DFT results

Compound & Symmetry & Case & Functional & V/N [A^3/atom] & lab value \\
\hline
YTaO4 & I-4m2 & - & AM05 & 14.7 & YTaO4 (P2/c): volume = 12.25 Å³/atom (diffraction) \\
orthorhombic TiNiSi & - & +3% (100) biaxial strain & PBE & 13.7 & unstrained TiNiSi (Pnma): volume = 13.19 Å³/atom (diffraction) \\
half-Heusler LuNiBi & F-43m & -1.5% biaxial strain in the (001) plane & r2SCAN & 21.0 & - \\
Sr5Mn2SbO10 & I4/mmm & - & PBE+U & 14.5 & - \\
cubic PbTiO3 & - & - & MACE-MPA-0 (machine-learned potential) & 12.6 & PbTiO3 (P4mm): volume = 12.62 Å³/atom (298 K, diffraction) \\
wurtzite ZnS & P63mc & -2.4% (11-20) biaxial strain & revPBE & 20.1 & unstrained ZnS (P63mc): volume = 19.81 Å³/atom (diffraction) \\
Sc3Ga5BAl3N12 & P31m & -1% (10-10) biaxial strain & PET-MAD-S 1.6 (machine-learned potential) & 11.2 & - \\
Ru4Ge3C & R3 & +1% axial strain in the [0001] direction & PBE & 14.0 & - \\
Cs3CuCrO4 & Amm2 & - & PBE+U & 22.0 & - \\
hexagonal HfRuP & - & -3% (11-20) biaxial strain & PET-MAD-S 1.6 (machine-learned potential) & 14.4 & - \\
CaCd5O6 & P-62m & - & PBEsol & 15.3 & - \\
H2HgSiO4 & Pmc21 & - & PBEsol & 8.9 & - \\
MnFePtNi & P4mm & - & PBEsol & 12.5 & - \\
cubic GeSe & - & - & optB88-vdW & 23.5 & GeSe (Pnma): volume = 22.91 Å³/atom (diffraction) \\
CaPbHf2O6 & Amm2 & - & SevenNet-l3i5 (machine-learned potential) & 13.9 & - \\
ZrTiSe4 & P-4m2 & at 1 GPa & PBEsol & 21.7 & ZrTiSe4 (P2/m) at ambient pressure: volume = 23.13 Å³/atom (diffraction) \\
Ti2ZrMoGe4 & C2/m & - & r2SCAN & 17.8 & - \\
PtPdGe2 & Pmc21 & +1% axial strain in the [001] direction & PBEsol & 16.0 & - \\
chalcopyrite CuInSe2 & I-42d & at 3 GPa & SevenNet-l3i5+D3(BJ) (machine-learned potential) & 23.4 & CuInSe2 (I-42d) at ambient pressure: volume = 24.26 Å³/atom (diffraction) \\
Cs2LiGaBr6 & P4/mmm & - & PBE & 33.8 & - \\
RuNi & R-3m & +2% (0001) biaxial strain & SevenNet-0 (machine-learned potential) & 12.9 & - \\
TaNbC2 & P-6m2 & +1.6% biaxial strain in the (0001) plane & PET-OMat-S (machine-learned potential) & 13.6 & - \\
Cs2ZnBr4 & Pnma & - & PET-MAD-S 1.6 (machine-learned potential) & 38.3 & volume = 38.24 Å³/atom (diffraction) \\
wurtzite Si0.5Ge0.5 & P63mc & - & AM05 & 21.7 & - \\